Computed values

Q: What does r2SCAN give for ordered Cd0.5Hg0.5C2N2Se1.5S0.5 (P1)?
A: The density is 3.631 g/cm³, the mean distance to the nearest neighbour is 1.511 Å, the lattice constant b is 8.587 Å, the lattice constant c is 8.614 Å, the mean distance from Se to its nearest neighbour is 1.796 Å and the mean distance from S to its nearest neighbour is 1.634 Å.

Q: What does HSE06 give for ordered PbS0.5Se0.5 (I41/amd) (pressurized to 2 GPa)?
A: The computed smallest direct gap is 0.658 eV.
Experimentally, PbS0.5Se0.5 (alloy, Fm-3m) at ambient pressure has a band gap of 0.33 eV (300 K).

Task: estimate the HSE06 result for Cd2HgZnTe4 (P3m1) (+2.25% shear strain between [0001] and [11-20]) (remark: without LO-TO splitting).
Answer: top optical phonon 177 cm⁻¹

Task: estimate the PET-OMat-S (machine-learned potential) result for Sr2AuSb (Amm2).
Answer: elastic Debye temperature 173.8 K

Task: estimate the r2SCAN+SOC result for RhPtCu4 (P4/mmm).
Answer: energy of formation 0.0 eV per atom

Q: What does PBEsol give for strontium scandate (SrSc2O4) (Fd-3m)?
A: The lowest optical phonon at the zone centre (negative if imaginary) is 150.2 cm⁻¹, the mean lattice thermal conductivity at 300 K is 7.455 W/(m K) and the mean lattice thermal conductivity at 300 K with a single isotope of each element is 7.466 W/(m K).

Q: What does HSE06 give for ordered Al2Sn0.5Si0.5Te (I-4) (cell parameters taken from Al4SnSiSe2)?
A: The computed smallest direct gap is 1.359 eV.

Q: What does PET-OMAD-S (machine-learned potential) give for SrAgI6 (P-1)?
A: The volume is 42 Å³ per atom.

Task: estimate the PBEsol result for SrRu2P2 (I4/mmm).
Answer: density of states within about 0.4 eV of the Fermi level 0.345 states/eV per atom, shear modulus (Hill average) 59.61 GPa, Young's modulus (Hill average) 147.5 GPa, elastic constant C11 255.5 GPa, elastic constant C12 103.7 GPa and elastic constant C13 55.03 GPa

Task: estimate the r2SCAN result for ScPd6Sb (P4/mmm).
Answer: energy of formation -0.6 eV per atom

Q: What does PBEsol give for In2Ga3N2As3 (Imm2)?
A: The shear modulus (Hill average) is 32.30 GPa, the Young's modulus (Hill average) is 86.23 GPa, the Poisson's ratio (Hill average) is 0.335, the Vickers hardness (empirical estimate) is 4.878 GPa, the longitudinal speed of sound in a polycrystal is 4.684 km/s and the transverse speed of sound in a polycrystal is 2.334 km/s.

Task: estimate the PBEsol result for yttrium orthovanadate (YVO4) (Cmcm) (remark: without LO-TO splitting).
Answer: top optical phonon 938 cm⁻¹
As measured, YVO4 (I41/amd) has a highest zone-centre phonon of 891 cm⁻¹ (powder, FT-Raman).

Task: estimate the r2SCAN+rVV10 result for ordered Mg0.5Zn1.5Pt (P6/mmm).
Answer: density of states within about 0.2 eV of the Fermi level 0.300 states/eV per atom

Task: estimate the rMS-RPBEl result for LaGaSe2 (P21).
Answer: energy of formation -1.3 eV per atom

Q: What does PBEsol give for KNaMg2Ge4O10F2 (C2/m) (on the lattice of KNaMg2Si4O10F2) (remark: without LO-TO splitting)?
A: The top optical phonon is 911 cm⁻¹.

Task: estimate the r2SCAN result for InGaSTe2 (Cc) (-1.5% isotropic strain within the (001) plane).
Answer: lowest optical phonon at the zone centre (negative if imaginary) 40.07 cm⁻¹, mean electronic relative permittivity 7.458 and long-wavelength refractive index (mean over directions) 2.731

Q: What does PBEsol give for Ta2HfSi2C5 (P3m1)?
A: The energy of formation is 0.0 eV per atom.

Q: What does PET-OMat-S (machine-learned potential) give for HfGeSi2O8 (Immm)?
A: The bulk modulus is 234 GPa.

Q: What does HSE06 give for CsRb2ReO4 (I-4)?
A: The elastic constant C13 is 21.58 GPa, the elastic constant C33 is 24.61 GPa, the elastic constant C44 is 11.78 GPa, the Poisson's ratio (Hill average) is 0.321, the longitudinal speed of sound in a polycrystal is 2.894 km/s and the transverse speed of sound in a polycrystal is 1.486 km/s.

Q: What does PBEsol give for FrAlS2 (C2/c)?
A: The volume is 31 Å³ per atom.

Task: estimate the HSE06 result for BaFeRhP2 (I-4m2).
Answer: energy of formation -0.8 eV per atom

Task: estimate the HSE06 result for C15 NbCo2 (Fd-3m) (uniaxial [111] strain of +1%) (remark: without LO-TO splitting).
Answer: top optical phonon 384 cm⁻¹

Task: estimate the r2SCAN+D3(BJ) result for LaHI2 (P63/mmc).
Answer: computed smallest direct gap 3.387 eV

Task: estimate the PET-OMAD-S (machine-learned potential) result for Y3Ag3ZrTe8 (R-3m) (remark: without LO-TO splitting).
Answer: top optical phonon 183 cm⁻¹